1. Pb2SnZnS4 (Pm): r²SCAN E_onset (α = 10 μm⁻¹) 2.370 eV, R at 589 nm 29.81 %, refractive index at 589 nm 3.397, k (589 nm) 0.161, refractive index at 193 nm 1.405, k (193 nm) 1.873
2. tetragonal BaNiPb3 intermetallic (#107): SevenNet-l3i5 (machine-learned potential) bulk modulus B 48 GPa
3. trigonal indium gallium aluminum phosphide (InGaAlP3) (#156), in the unit cell of InGaAlAs3: WC calculated band gap 0.49 eV
4. hexagonal manganese germanide (Mn3Ge) (#194), at 4 GPa: PBEsol DOS within ~0.2 eV of EF 1.286 states/eV per atom, spin polarisation near the Fermi level 54.51 %, largest local spin magnetic moment μ_spin 1.416 μ_B [experiment: Mn3Ge (P63/mmc): ordered moment 2.2 μB (for Mn, give or take 0.1, at 10 K, by polarised neutron diffraction, on a single crystal)]
5. Mo4Rh8Co3Ir (Cm): BEEF-vdW calculated band gap 0.00 eV
6. alpha-cadmium diphosphide, under biaxial strain of +2% in the (100) plane: GLLB-SC reciprocal of the direction-averaged inverse hole effective mass 0.583 mₑ
7. triclinic C8H5ClN4 (#2), under biaxial strain of -0.5% in the (001) plane: HSE06+D3(BJ) calculated band gap 3.79 eV
8. rhombohedral Pb4SnS2Se3 (#166), under biaxial strain of +1% in the (0001) plane: PBEsol strain energy 1.247 meV per atom, ⟨σ∥⟩ (tension positive) 0.760 GPa
9. trigonal silver lithium iridium hydride (AgLi2IrH6) (#164): PBEsol effective mass of electrons 0.49 mₑ
10. Cu3AgAl3 (R3): HSE06 (remark: doubtful: it includes the strain energy of another functional's geometry) configurational energy relative to the ordered P1 structure containing 50% unlike pairs 9.454 meV per atom
11. orthorhombic magnesium vanadium oxide (Mg2VO3) (#71), -2% [010] uniaxial strain: r²SCAN (remark: doubtful) reciprocal of the direction-averaged inverse hole effective mass 3.212 mₑ
12. tetragonal indium gallium aluminum antimonide (In2Ga2AlSb5) (#119): HSE06 length of lattice vector a 6.298 Å, b 6.298 Å, cell parameter along the c axis 31.62 Å, ρ 5.322 g/cm^3, nearest-neighbor distance averaged over all atoms 2.707 Å
13. Ge3H10Cl2N2O4 (P-1): TASK calculated Eg^dir 5.325 eV
14. tetragonal PtPdIn4 intermetallic (#123): TM DOS within ~0.2 eV of EF 0.397 states/eV per atom
15. rhombohedral MgCo4Ga3 intermetallic (#166): PET-OMat-S (machine-learned potential) wavenumber of the lowest-lying optical phonon at the Brillouin zone centre (negative if imaginary) 125.2 1/cm
16. Zr2VS4Se2 (P3m1), at 2 GPa: rev-vdW-DF2 mean atomic volume 20.9 Å^3/atom
17. Zr3STe5 (P3m1): rev-vdW-DF2 mean atomic volume 28.6 Å^3/atom
18. orthorhombic Mg6RhPt5 intermetallic (#65): LDA (VWN) DOS within ~0.4 eV of EF 0.255 states/eV per atom
19. orthorhombic IrRh2Fe3Co2 intermetallic (#69): MGGAC net magnetization 1.85 μ_B/atom
20. orthorhombic scandium lead niobium oxide (ScPb2NbO6) (#38): PBEsol low-frequency dielectric constant 48.3
21. monoclinic InSbCl6 (#12): r²SCAN calculated Eg^dir 2.288 eV
22. trigonal Cu2Al3 intermetallic (#164), under biaxial strain of -1.6% in the (10-10) plane: EAM (force field) strain energy -0.992 meV per atom, ⟨σ∥⟩ (tension positive) 1.533 GPa
23. orthorhombic MgHg2S2Se (#36): PBEsol mean atomic volume 25.6 Å^3/atom
24. Cu2HgSiSSe3 (Cm): r²SCAN mean atomic volume 21.7 Å^3/atom